Calculated properties

At the DFT-PBEsol level, MgY₂Ag in P2₁/m shows a volume of 24.9 A^3/atom.

At the OFR2 level, MgNi3O4 in Pm-3n shows a volume of 9.1 A^3/atom.

Experimentally, ZrPt3 (Pm-3m) has a volume of 15.88 Å³/atom (diffraction). According to optB88-vdW, ZrPt₃ in I4/mmm has a volume of 16.8 A^3/atom.

According to DFT-HSE06, Rb₂ZnGeSe₄ in P4/nbm has a volume of 29.1 A^3/atom.

Measurements on unstrained Ba3Sn5 (Cmcm) find a volume of 34.51 Å³/atom (diffraction). According to DFT-r2SCAN, Ba₃Sn₅ in Cmcm (+1% biaxial strain parallel to (001)) has a volume of 36.1 A^3/atom.

Experimentally, unstrained AgCNS (Pnnm) has a volume of 20.16 Å³/atom (diffraction). According to DFT-r2SCAN, orthorhombic AgCNS in Pnnm (+3% biaxial strain in the (001) plane) has a volume of 20.4 A^3/atom.

Measurements on CoAsS (Pca21) find a volume of 14.49 Å³/atom (diffraction). At the DFT-r2SCAN level, CoAsS in P2/m shows a volume of 14.9 A^3/atom.

According to MACE-MPA-0 (machine-learned potential), V₄AuAlC₂ in P6̄m2 has a volume of 12.4 A^3/atom.

At the SevenNet-l3i5 (machine-learned potential) level, Ca₄Al₄P₄CN₃ in I4mm shows a volume of 17.0 A^3/atom.

According to DFT-r2SCAN, W₃MoCu₂Al₁₀ in P4/mmm (-0.5% biaxial strain parallel to (001)) has a volume of 14.4 A^3/atom.

In the lab, SeOF2 (Pca21) shows a volume of 16.44 Å³/atom (diffraction). At the HSE06+D3 level, SeOF2 in P21/m (remark: doubtful: two programs disagree under rev-vdW-DF2) shows a volume of 17.1 A^3/atom.

At the DFT-PBEsol level, Cu₄Hg₂SiGeS₄Se₄ in P1 (-1.6% biaxial strain parallel to (010)) shows a volume of 20.4 A^3/atom.